Computed values

crystal; symmetry; system; method; remark; result; experimental value
Zn2Cd3SSe4; Imm2; -; PET-MAD-S 1.6 (machine-learned potential); -; "polycrystalline shear modulus in the Voigt-Reuss-Hill approximation 19.83 GPa; modulus of elasticity (Hill average) 53.08 GPa; Voigt-Reuss-Hill Poisson ratio ν_VRH 0.339; polycrystalline longitudinal sound velocity 3.914 km/s; aggregate shear-wave velocity V_S 1.934 km/s; θ_D^el 219.4 K"; -
rhombohedral CuLaO3; -; -; MS-PBEl; -; calculated band gap E_g 0.00 eV; -
trigonal MgZn2BaSi2O8; P-3; -; rigid-ion Morse (force field); -; "elastic modulus C44 47.69 GPa; Voigt-Reuss-Hill Poisson ratio ν_VRH 0.306; polycrystalline longitudinal sound velocity 6.165 km/s; aggregate shear-wave velocity V_S 3.257 km/s; θ_D^el 475.8 K"; -
Hf2AlC; R3m; on the lattice of Hf2GaC; PET-OMAD-S (machine-learned potential); -; lowest optical phonon frequency at Γ (imaginary shown as negative) 138.9 cm-1; -
orthorhombic Hg2MgTe3; Imm2; -; DFT-HSE06; -; V/N 34.8 Å³/atom; -
tetragonal CuPt2W; P4/mmm; +1.5% biaxial strain in the (100) plane; DFT (LDA); -; calculated band gap E_g 0.00 eV; -
zinc-blende CdSe; F-43m; +1% biaxial strain in the (110) plane; DFT-PBEsol; -; "total energy per atom referenced to zero strain 1.145 meV atom⁻¹; average in-plane stress (tensile positive) 0.776 GPa"; -
rock-salt InSe; -; +2% uniaxial strain along [001]; PET-OMAD-S (machine-learned potential); -; lowest optical phonon frequency at Γ (imaginary shown as negative) 72.17 cm-1; -
monoclinic VMn2O4; C2/m; -; rMS-RPBEl; "not the ground state; doubtful: the gap is so narrow that the bands may be crossed or inverted"; calculated band gap E_g 0.12 eV; -
Ba2GaO3Cl; P4/nmm; on the lattice of Ba2ScO3Cl; DFT (LDA); -; calculated smallest valence-to-conduction band gap at the same k-point 1.663 eV; -
rhombohedral In2B5N6P; R3m; -; DFT-PBEsol; -; "electronic density of states near the Fermi level (within about 0.4 eV) 0.182 states/eV per atom; polycrystalline shear modulus in the Voigt-Reuss-Hill approximation 89.23 GPa; modulus of elasticity (Hill average) 234.4 GPa; elastic modulus C11 278.7 GPa; elastic modulus C12 154.5 GPa; elastic modulus C13 142.4 GPa"; -
trigonal SnTiZrS6; P3m1; +2% uniaxial strain along [11-20]; HSE06+D3(BJ); -; V/N 20.6 Å³/atom; -
TaAl2; Pmmn; -; optB88-vdW; -; calculated band gap E_g 0.00 eV; -
Cu2SiSe3; Imm2; at 0.5 GPa; PET-OMat-S (machine-learned potential); -; lowest optical phonon frequency at Γ (imaginary shown as negative) 55.13 cm-1; -
NaNbO3; P4mm; -; vdW-DF3-opt2; -; V/N 12.5 Å³/atom; NaNbO3 (Pbcm): volume = 11.88 Å³/atom (diffraction)
PdSeO4; C2/c; -; DFT-r2SCAN; doubtful: it relaxed to a cell whose proportions differ from the given one's by over 8%; V/N 15.4 Å³/atom; -
NaGeP; R3m; -; PET-OMat-S (machine-learned potential); -; V/N 22.2 Å³/atom; -
tetragonal Ga2CdS4; P-42m; -; DFT-PBEsol; -; "polycrystalline shear modulus in the Voigt-Reuss-Hill approximation 23.15 GPa; modulus of elasticity (Hill average) 59.84 GPa; elastic modulus C11 71.98 GPa; elastic modulus C12 52.25 GPa; elastic modulus C13 31.97 GPa"; -
tetragonal ScZn2LiSe4; I-42m; -; DFT-r2SCAN; without LO-TO splitting; top zone-centre optical mode 349 cm-1; -
orthorhombic CdSrBaBr6; Imm2; -; vdW-DF2; -; lowest optical phonon frequency at Γ (imaginary shown as negative) -42.47 cm-1; -
Al5P4As; Imm2; -; DFT-PBEsol; -; "harmonic mean of the directional hole effective masses 0.437 m₀; polycrystalline shear modulus in the Voigt-Reuss-Hill approximation 44.45 GPa; modulus of elasticity (Hill average) 113.3 GPa; Voigt-Reuss-Hill Poisson ratio ν_VRH 0.275; empirically estimated Vickers hardness 6.711 GPa"; -
CsTl2NbSe4; I-42m; -; vdW-DF-cx; -; harmonic mean of the directional hole effective masses 0.571 m₀; -
BP; R-3m; -; DFT-PBEsol; -; V/N 11.6 Å³/atom; BP (F-43m): volume = 11.68 Å³/atom (diffraction)
tetragonal Ti2N2O; I4/mmm; -; DFT (LDA); doubtful; CBM effective mass 0.22 m₀; -